## AgScInAl (Pmmm), on the lattice of MgScInAl
AM05 results
density of electronic states g(E) within roughly 0.2 eV on either side of the Fermi level: 0.570 states/eV per atom
mean carrier speed at the Fermi energy: 5.889 10⁵ m/s

## orthorhombic LaSmRh4Si4 (Cmmm, no. 65)
DFT (PBEsol) results
longest Rh bond length in the first coordination shell: 2.392 Å

## perovskite SrBiO3, +1.5% shear strain between [100] and [010]
DFT (PBEsol) results
energy relative to the unstrained structure: 0.665 meV atom⁻¹
τ: 0.916 GPa

## monoclinic VRu3O8 (C2/m, no. 12), at 5 GPa
DFT (LDA) results
cell volume per atom: 9.7 Å^3/atom

## Sc6AlGaN8 (C2)
DFT (LDA) results
remark: doubtful: it includes the strain energy of another functional's geometry
E_form: -1.98 eV atom⁻¹

## Cs3KAg2As2 (Pm), on the lattice of Cs3KAg2P2
rMGGAC results
reciprocal of the direction-averaged inverse hole effective mass: 1.990 m₀

## monoclinic SrGaTaO5 (C2/c, no. 15)
hybrid DFT (HSE06) results
cell volume per atom: 13.7 Å^3/atom

## trigonal Ta2HfGe3C6 (P3m1, no. 156)
DFT (r2SCAN) results
crystal density: 8.569 g/cm³
mean distance to the closest neighbouring atom: 2.033 Å
a: 3.323 Å
unit-cell edge length c: 16.82 Å
average Hf-site bond length (4 nearest neighbors): 2.132 Å

## tetragonal NiCo6Al (P4/mmm, no. 123)
DFT (PBEsol) results
bulk elastic modulus: 217 GPa

## tetragonal Cu2SiSe4 (I-42m, no. 121), +1.6% biaxial strain in the (110) plane
DFT (LDA) results
density of electronic states g(E) within roughly 0.2 eV on either side of the Fermi level: 0.807 states/eV per atom

## orthorhombic HHgOF (Pmn2_1, no. 31)
SevenNet-0 (machine-learned potential) results
lowest zone-centre optic mode frequency (negative when imaginary): 39.12 cm^-1

## orthorhombic FeSnPb (Ima2, no. 46), spins ferromagnetic
HISS results
density of electronic states g(E) within roughly 0.4 eV on either side of the Fermi level: 0.361 states/eV per atom
spin polarization P close to the Fermi level: -11.97 %
maximum local spin moment: 3.086 Bohr magnetons

## wolframite-type ZnWO4, at 20 GPa
hybrid DFT (HSE06) results
a: 4.544 Å
length of lattice vector b: 5.521 Å
unit-cell edge length c: 4.804 Å
crystal density: 8.633 g/cm³
mean distance to the closest neighbouring atom: 1.840 Å
smallest first-neighbour distance of zinc: 1.964 Å
experimental value: ZnWO4 (P2/c): a = 4.699, b = 5.729, c = 4.937 Å (single crystal, 293 K, single-crystal X-ray diffraction, on the paper's own axes); ZnWO4 (P2/c) at ambient pressure: density 7.87 g/cm³

## tetragonal UPtAs2 (P4/nmm, no. 129)
PET-OMat-S (machine-learned potential) results
G_VRH: 40.83 GPa
Young's modulus (Voigt–Reuss–Hill average): 109.8 GPa
elastic stiffness constant C11: 167.2 GPa
elastic stiffness constant C12: 144.6 GPa
elastic stiffness constant C13: 67.11 GPa
elastic stiffness constant C33: 177.5 GPa

## monoclinic CoMn2Ni6 (C2/m, no. 12)
SevenNet-0 (machine-learned potential) results
E_form: 0.00 eV atom⁻¹

## trigonal Hf2WSi3C6 (P3m1, no. 156)
PET-OMat-S (machine-learned potential) results
elastic stiffness constant C44: 34.34 GPa
polycrystalline Poisson's ratio ν (Hill average): 0.340
polycrystalline P-wave velocity: 5.933 km s⁻¹
transverse sound velocity vt of the polycrystalline aggregate: 2.921 km s⁻¹
Debye characteristic temperature from elastic data: 417.9 K

## rhombohedral CdTlN3O6 (R3, no. 146)
DFT (PBEsol) results
remark: doubtful
reciprocal of the direction-averaged inverse hole effective mass: 1.452 m₀

## Zr3VMoC5 (Cm)
PET-OMat-S (machine-learned potential) results
G_VRH: 149.5 GPa
Young's modulus (Voigt–Reuss–Hill average): 370.7 GPa
polycrystalline Poisson's ratio ν (Hill average): 0.240
polycrystalline P-wave velocity: 7.982 km s⁻¹
transverse sound velocity vt of the polycrystalline aggregate: 4.669 km s⁻¹
Debye characteristic temperature from elastic data: 680.2 K

## tetragonal Sr2ScNbO6 (I4/m, no. 87)
SevenNet-l3i5 (machine-learned potential) results
cell volume per atom: 13.5 Å^3/atom

## Cs2AgBiBr6 double perovskite, at 4.5 GPa
PBE0@PBE results
calculated band gap: 2.46 eV
experimental value: Cs2AgBiBr6 (double perovskite, Fm-3m) at ambient pressure: band gap 2.1 eV (single crystal, indirect)

## orthorhombic ZrSn5Ga2O2 (Amm2, no. 38)
HISS results
remark: doubtful
density of electronic states g(E) within roughly 0.2 eV on either side of the Fermi level: 0.254 states/eV per atom

## cubic TaIr7 (Fm-3m, no. 225)
DFT (r2SCAN) results
crystal density: 21.70 g/cm³
mean distance to the closest neighbouring atom: 2.744 Å
a: 7.760 Å
average Ir-site bond length (12 nearest neighbors): 2.744 Å

## trigonal Ti9Hg3CN2 (P-3m1, no. 164)
HISS results
calculated band gap: 0.00 eV

## orthorhombic ordered Cs0.75Na0.25Te (Immm, no. 71)
hybrid DFT (HSE06) results
calculated Eg^dir: 1.573 eV